When Cu2BaS2 (Pnma) is measured, the volume is 19.67 Å³/atom (diffraction). With PBEsol, we obtain for β-Cu₂BaS₂ a volume per atom of 18.3 A^3/atom.

With LDA, we obtain for orthorhombic PbK₂PBr (Cmmm) a volume per atom of 32.1 A^3/atom.

Experiment gives unstrained BiLi6KO6 (R-3m) a volume of 10.65 Å³/atom (293 K, diffraction). With PBE, we obtain for rhombohedral BiLi₆KO₆ (R3̄m) ([11̄00] axis strained uniaxially by +1%) a volume per atom of 11.1 A^3/atom.

With PET-OMat-S (machine-learned potential), we obtain for GeSi2O6 (C222) a volume per atom of 14.9 A^3/atom.

With PBE, we obtain for Ca2NbSnO6 (Pmm2) a volume per atom of 13.8 A^3/atom.

Experimentally, unstrained SiC (24-layer polytype, R3m) has a volume of 10.37 Å³/atom (diffraction). With rev-vdW-DF2, we obtain for hexagonal SiC (P6̄m2) (ε_biax = +2.4% in the (0001) plane) a volume per atom of 14.4 A^3/atom.

Calculations on orthorhombic AuIrLi (Imma) ([100] axis strained uniaxially by -3.6%) with PBEsol yield a volume per atom of 16.9 A^3/atom.

Calculations on rock-salt GeC (Fm3̄m) (ε_biax = -1.5% in the (001) plane) with PBEsol yield a volume per atom of 10.1 A^3/atom.

Calculations on cubic AlCu₂Mo (F4̄3m) with PBE yield a volume per atom of 13.9 A^3/atom.

Experiment gives unstrained SiO2 (P3121) a volume of 12.58 Å³/atom (diffraction). Calculations on α-quartz SiO₂ (P3₁21) (ε_biax = +2% in the (112̄0) plane) with PET-OMat-S (machine-learned potential) yield a volume per atom of 13.8 A^3/atom.

Calculations on orthorhombic Al₄PAs₃ (Amm2) with GFN1-xTB (tight binding) yield a volume per atom of 21.5 A^3/atom.

Experimentally, CdTe (F-43m) has a volume of 34.01 Å³/atom (diffraction). Calculations on wurtzite CdTe (P6₃mc) with WC yield a volume per atom of 33.9 A^3/atom.

With EAM (force field), we obtain for trigonal AlCuAg (P3m1) (at 9 gigapascals) a volume per atom of 14.3 A^3/atom.

Measurements on Sb2S3 (Pnma) find a volume of 24.37 Å³/atom (diffraction). Calculations on orthorhombic Sb₂S₃ (Immm) with PBEsol yield a volume per atom of 22.0 A^3/atom.

With PBEsol, we obtain for trigonal Ga₆PAs₅ (P3m1) a volume per atom of 22.2 A^3/atom.

Calculations on rhombohedral InMn₃O₆ (R3) with PET-OMat-S (machine-learned potential) (remark: not the ground state) yield a volume per atom of 11.4 A^3/atom.

With r²SCAN, we obtain for trigonal Zn₂HgCdS₄ (P3m1) (P3m1-type order, 20% pairs of dissimilar atoms) a volume per atom of 22.5 A^3/atom.

When MnSe (P63mc) is measured, the volume is 24.70 Å³/atom (diffraction). Calculations on NiAs-type MnSe (P63/mmc) with PET-OMat-S (machine-learned potential) yield a volume per atom of 19.1 A^3/atom.

Calculations on monoclinic ZnHgCdTe₃ (Cm) with PET-OMAD-S (machine-learned potential) yield a volume per atom of 32.1 A^3/atom.

Experimentally, unstrained Sn6SiO8 (P63mc) has a volume of 18.77 Å³/atom (diffraction). Calculations on hexagonal Sn₆SiO₈ (P6₃mc) (ε_biax = -1.6% in the (0001) plane) with SevenNet-l3i5 (machine-learned potential) yield a volume per atom of 18.7 A^3/atom.

With PBEsol, we obtain for trigonal HgZn₅S₆ (P3m1) a volume per atom of 20.2 A^3/atom.

With PBEsol, we obtain for monoclinic Sn₂GeSiO₈ (P2/m) (ε_biax = -2% in the (001) plane) a volume per atom of 10.2 A^3/atom.

Calculations on tetragonal GaNiMn₂N (P4/mmm) with PBEsol yield a volume per atom of 10.5 A^3/atom.

Calculations on monoclinic ZnCd₂Te₃ (Cm) with PET-MAD-S 1.6 (machine-learned potential) yield a volume per atom of 32.9 A^3/atom.

With MACE-MPA-0 (machine-learned potential), we obtain for rhombohedral FeAlBi₂O₆ (R3) ([0001] axis strained uniaxially by +1.5%) (remark: not the ground state) a volume per atom of 12.5 A^3/atom.

Calculations on monoclinic Co₂GeSi (P2₁) ([001] axis strained uniaxially by -1.5%) with PET-OMat-S (machine-learned potential) yield a volume per atom of 11.6 A^3/atom.

With SevenNet-l3i5 (machine-learned potential), we obtain for orthorhombic Ir₂Ba₂N₃F₃ (Fmm2) (remark: doubtful: it relaxed to a cell whose proportions differ from the given one's by over 8%) a volume per atom of 21.9 A^3/atom.

Calculations on tetragonal CoCuYBaO₅ (P4mm) ([100] axis strained uniaxially by +3%) with CHGNet 0.3.0 (machine-learned potential) yield a volume per atom of 13.2 A^3/atom.

Calculations on cubic PdPt (Fd3̄m) with r²SCAN yield a volume per atom of 15.1 A^3/atom.

With PBE, we obtain for cubic Al₄ZnCdO₈ (F4̄3m) ([110] axis strained uniaxially by +4.5%) a volume per atom of 10.5 A^3/atom.

Experimentally, ReK2Cl6 (Fm-3m) has a volume of 26.64 Å³/atom (diffraction). With PBE, we obtain for antifluorite ReK₂Cl₆ (Fm3̄m) (remark: not the ground state) a volume per atom of 28.3 A^3/atom.

Experimentally, unstrained GeTe (Fm-3m) has a volume of 27.27 Å³/atom (diffraction). Calculations on α-GeTe (ε_biax = -0.75% in the (0001) plane) with revPBE yield a volume per atom of 29.3 A^3/atom.